| compound | symmetry | system | measured | theory | remark | result |
|---|---|---|---|---|---|---|
| fcc cobalt metal | - | - | density 8.8 g/cm³ (fcc, 298 K), a = 3.561 Å (cubic) | GGA-PBE | doubtful | density 9.515 g/cm³; mean distance to the nearest neighbour 2.441 Å; lattice constant a 3.452 Å; mean distance from the Co site to its 12 nearest neighbours 2.441 Å |
| MgPbSSe | R3m | - | - | AM05 | - | calculated smallest direct gap 1.206 eV |
| MoWP₂I₂ | No. 187 | under 2 GPa | - | PBE+D3(BJ) | - | density of states within about 0.2 eV of the Fermi level 0.623 states/eV per atom |
| titanium orthosilicate | No. 5 | - | - | SevenNet-0 (machine-learned potential) | - | volume 20.9 Å³ per atom |
| TiTaCu₆ | No. 25 | - | - | PET-MAD-S 1.6 (machine-learned potential) | without LO-TO splitting | highest zone-center phonon frequency 266 cm⁻¹ |
| LiAu₃ | No. 139 | +2.25% biaxial strain parallel to (001) | unstrained LiAu3 (Pm-3m): volume 15.68 Å³/atom (diffraction) | WC | - | volume 16.4 Å³ per atom |
| CuBS2 | I-42d | -2.4% biaxial strain in the (001) plane | - | GGA-PBEsol | without LO-TO splitting | highest zone-center phonon frequency 668 cm⁻¹ |
| TaWMo₂P₄ | No. 38 | (001) biaxial strain, ε∥ = +2%, ε⊥ = 0 | - | PET-OMat-S (machine-learned potential) | - | energy relative to the unstrained cell 19.53 meV/atom; mean in-plane stress, positive in tension 9.907 GPa |
| Ba2SrV2O8 | R3m | - | - | PBE+U | - | net magnetic moment 0.00 μB per atom |
| LaScO3 | P63/mmc | - | LaScO3 (Pnma): volume 13.31 Å³/atom (diffraction) | GGA-PBEsol | - | volume 14.8 Å³ per atom |
| Cd₂TiO₄ | No. 55 | - | - | GGA-PBE | - | mean electron effective mass 0.27 electron masses |
| RuIr2Ni3Si3 | Amm2 | - | - | SevenNet-l3i5 (machine-learned potential) | without LO-TO splitting | highest zone-center phonon frequency 416 cm⁻¹ |
| Y₂Ga₃N₅ | No. 71 | - | - | r²SCAN | - | lowest optical phonon at the zone centre (negative if imaginary) -333.3 cm⁻¹ |
| LuAl₃O₆ | No. 148 | - | - | GGA-PBE | - | volume 9.8 Å³ per atom |
| LiMg₂Pt | No. 225 | +2% biaxial strain parallel to (111) | - | GGA-PBE | - | calculated band gap 0.00 eV |
| Ca₂ZrPbO₆ | No. 123 | - | - | MACE-MPA-0+D3(BJ) (machine-learned potential) | - | bulk modulus 146 GPa |
| Zn₂SO₄ | No. 13 | +1.5% biaxial strain parallel to (001) | - | GGA-PBE | - | mean electron effective mass 0.40 electron masses |
| Fe₂SeTe | No. 187 | - | - | r²SCAN | - | calculated band gap 0.00 eV |
| PSe | P-3m1 | +2.25% uniaxial strain along [11-20] | - | PBE+D3(BJ) | - | volume 19.4 Å³ per atom |
| zinc-blende ZnS | F-43m | - | - | DFT-LDA | doubtful: it includes the strain energy of another functional's geometry | energy relative to the P63mc (form 1) structure -1.80 meV/atom |
| MoGeSi | I4mm | -1.5% uniaxial strain along [001] | - | GGA-PBE | doubtful | density of states within about 0.2 eV of the Fermi level 0.099 states/eV per atom |
| ErNi₄Ag | No. 216 | -1.5% biaxial strain parallel to (001) | - | GGA-PBEsol | - | density 10.67 g/cm³; mean distance to the nearest neighbour 2.517 Å; shortest distance from Ag to its first shell of neighbours 2.804 Å; longest distance from Ag to its first shell of neighbours 2.954 Å; strain normal to the (001) plane 1.611 % |
| LaYAu₂Bi₄ | No. 99 | - | - | GGA-PBEsol | - | formation energy -0.63 eV per atom |
| AlBiFe₂O₆ | No. 146 | same cell size and shape as TiBiFe₂O₆ | - | r²SCAN | - | calculated smallest direct gap 1.372 eV |